We ran r2SCAN on ordered Ga0.5Al0.5P0.5Sb0.5 in #25 and found that its conduction-band effective mass is 0.16 m_e. We ran PBE on Cd3SeTe2 in #119 (uniaxial strain ∥ [100]: -1.2%) and found that its conduction-band effective mass is 0.05 m_e. When ordered Na0.5Li0.5I3O8 in #81 (P = 2.5 GPa) is calculated with PBE (remark: doubtful), the conduction-band effective mass is 1.09 m_e. We ran r2SCAN on a sheet of BiSc3Se3Te3 and found that its conduction-band effective mass is 0.86 m_e. We ran PBEsol on SnGeSiN4 in #6 (uniaxial strain ∥ [100]: -0.5%) and found that its conduction-band effective mass is 0.28 m_e. We ran PBE on ordered NaTa0.5Nb0.5O3 in #146 and found that its conduction-band effective mass is 0.72 m_e. We ran PBEsol on ordered Cd0.5Zn0.5S in #8 and found that its conduction-band effective mass is 0.14 m_e. We ran PBE on perovskite CsCdF3 (uniaxial strain ∥ [001]: +2.4%) and found that its conduction-band effective mass is 0.41 m_e. We ran PBE on ScAl2BN4 in #6 and found that its conduction-band effective mass is 0.49 m_e. When CuGaSiO4 in #9 is calculated with PBE, the conduction-band effective mass is 1.42 m_e. We ran vdW-DF-C09 on WMoO6 in Cmm2 (-1% uniaxial strain along [100]) (remark: doubtful) and found that its conduction-band effective mass is 0.38 m_e. When ordered In0.5Ga0.25Al0.25P in #115 (-0.5% equibiaxial strain in (001)) is calculated with r2SCAN, the conduction-band effective mass is 0.15 m_e. We ran r2SCAN on ordered Sn0.5Ge0.5O2 in #30 (-1.5% equibiaxial strain in (001)) and found that its conduction-band effective mass is 0.22 m_e. When Li3NbTe3S in #160 is calculated with PBEsol, the conduction-band effective mass is 1.36 m_e. We ran r2SCAN on NaLaZr2O6 in #51 (Pmma atomic arrangement with 67% mixed pairs) (remark: doubtful) and found that its conduction-band effective mass is 0.76 m_e. We ran r²SCAN+D3(BJ) on ordered AlTe0.25Se0.375S0.375 in #8 (-0.75% equibiaxial strain in (100)) and found that its conduction-band effective mass is 0.49 m_e. When Al2SeS in R3m is calculated with PBE+D3(BJ), the conduction-band effective mass is 0.46 m_e. When Al3As2Sb in #6 is calculated with AM05, the conduction-band effective mass is 0.13 m_e. We ran PBEsol on NaMnF3 in Pm-3m and found that its conduction-band effective mass is 0.55 m_e. We ran r2SCAN on ordered AlP0.8As0.2 in #160 and found that its conduction-band effective mass is 0.32 m_e. We ran PBEsol on SnGeSiSe6 in #3 and found that its conduction-band effective mass is 0.08 m_e. When ordered Si2.5Ge0.5N4 in #6 (-2.4% equibiaxial strain in (100)) is calculated with PBEsol, the conduction-band effective mass is 0.87 m_e. When ZnTe in #156 is calculated with r2SCAN, the conduction-band effective mass is 0.11 m_e. As measured, ZnTe (F-43m) has an electron mass of 0.13 m_e. When Si3Ge3N8 in Cc (+3.6% shear strain between [001] and [010]) is calculated with r²SCAN+rVV10, the conduction-band effective mass is 0.38 m_e. We ran PBEsol on ordered Al0.5In0.5GaO3 in #164 (-0.75% equibiaxial strain in (10-10)) and found that its conduction-band effective mass is 0.23 m_e. We ran PBE on ordered WSe1.75Te0.25 in #156 and found that its conduction-band effective mass is 0.50 m_e. When ordered AgTa0.5Nb0.5O3 in #146 (+1.5% equibiaxial strain in (0001)) is calculated with optB86b-vdW, the conduction-band effective mass is 0.70 m_e. We ran r²SCAN+D3(BJ) on ordered GaSe0.5S0.5 in #186 (-0.5% equibiaxial strain in (0001)) and found that its conduction-band effective mass is 0.48 m_e. When Al4PAs3 in Pmm2 is calculated with PBE, the conduction-band effective mass is 0.31 m_e. We ran LDA on rocksalt AgCl in #225 (uniaxial strain ∥ [110]: +0.75%) and found that its conduction-band effective mass is 0.25 m_e. In the lab, unstrained AgCl (Fm-3m) shows an electron mass of 0.3988 m_e (cyclotron resonance). When Ti2Si3C5 in #160 (+3% (0001) biaxial strain, out-of-plane dimension fixed) is calculated with PBE (remark: doubtful), the conduction-band effective mass is 0.98 m_e. We ran LDA on K3NbO8 in #121 and found that its conduction-band effective mass is 2.18 m_e.